{"compound": "B6O", "space_group": "R-3m", "method": "rev-vdW-DF2", "V/N [Å³ per atom]": 7.3, "expt.": "volume = 7.34 Å³/atom (diffraction)"}
{"compound": "cubic TiEuO3", "method": "PBE0", "elastic tensor component C33 [GPa]": 361, "elastic tensor component C44 [GPa]": 121, "elastic tensor component C66 [GPa]": 121, "expt.": "C44 = 116.3 GPa (cubic perovskite, single crystal, 288 K, resonant ultrasound spectroscopy)"}
{"compound": "AgTlCs2Br6", "space_group": "Fm-3m", "method": "PBE", "cell length a [Å]": 11.300, "expt.": "a = 11.08 Å"}
{"compound": "spinel Sn3N4", "method": "OFR2", "elastic tensor component C33 [GPa]": 267, "elastic tensor component C44 [GPa]": 130, "elastic tensor component C66 [GPa]": 130}
{"compound": "MoSi2-type Al2Os", "method": "revTPSS", "V/N [Å³ per atom]": 13.8}
{"compound": "Bi2O2Se", "space_group": "I4/mmm", "system": "based on the r2SCAN crystal structure", "method": "an optimally tuned hybrid with spin-orbit coupling", "calculated direct band gap [eV]": 1.66}
{"compound": "calciotantite (Ta4CaO11)", "method": "r2SCAN0", "remark": "of the electrons alone, at long wavelengths", "index of refraction": 2.04, "birefringence δ": 0.0506}
{"compound": "SrGa2O4", "space_group": "P21/c", "method": "PBEsol", "static ε_r": 10.7, "expt.": "static permittivity = 9.2 (ceramic, microwave frequency, sintered at 1275 C)"}